{"compound": "Al2 Ba3 Sn2", "space_group": "Immm, no. 71", "method": "PET-OMAD-S (machine-learned potential)", "volume per atom [Å³ per atom]": 34.6, "observed": "volume 35.41 Å³/atom (diffraction)"}
{"compound": "BeCN2", "space_group": "I-4m2", "method": "PBEsol", "volume per atom [Å³ per atom]": 9.4}
{"compound": "Ge3 Nb4 W1", "space_group": "I4/mcm, no. 140", "method": "r²SCAN", "volume per atom [Å³ per atom]": 16.3}
{"compound": "Cu2ZnAl2", "space_group": "Pmmn", "method": "r²SCAN", "volume per atom [Å³ per atom]": 14.4}
{"compound": "As4 Hg1 Mg1 Pb2", "space_group": "C2, no. 5", "method": "GAM", "volume per atom [Å³ per atom]": 32.5}
{"compound": "As2 Bi6 Sb1 Sn3", "space_group": "C2/m, no. 12", "method": "optPBE-vdW", "volume per atom [Å³ per atom]": 31.3}
{"compound": "Se (elemental selenium)", "space_group": "Pm3̄m, no. 221", "method": "r²SCAN", "volume per atom [Å³ per atom]": 22.3, "observed": "Se (P21/c): volume 29.81 Å³/atom (299 K, diffraction)"}
{"compound": "Ge1 O8 Si1 Sr4", "space_group": "F222, no. 22", "method": "r²SCAN", "volume per atom [Å³ per atom]": 15.7}
{"compound": "Sn₃O₄ (tritin tetraoxide)", "space_group": "P2₁/c, no. 14", "method": "PET-OMAD-S+D3(BJ) (machine-learned potential)", "volume per atom [Å³ per atom]": 15.3}
{"compound": "As4 Ga1 In4 Sb1", "space_group": "I4̄m2, no. 119", "method": "PBEsol", "volume per atom [Å³ per atom]": 28.3}
{"compound": "Hf1 S4 Zr1", "space_group": "Cm, no. 8", "method": "rev-vdW-DF2", "volume per atom [Å³ per atom]": 22.5}
{"compound": "Co2 Cu3 Rh1 Si6 Zr3", "space_group": "F222, no. 22", "method": "PBEsol", "volume per atom [Å³ per atom]": 13.9}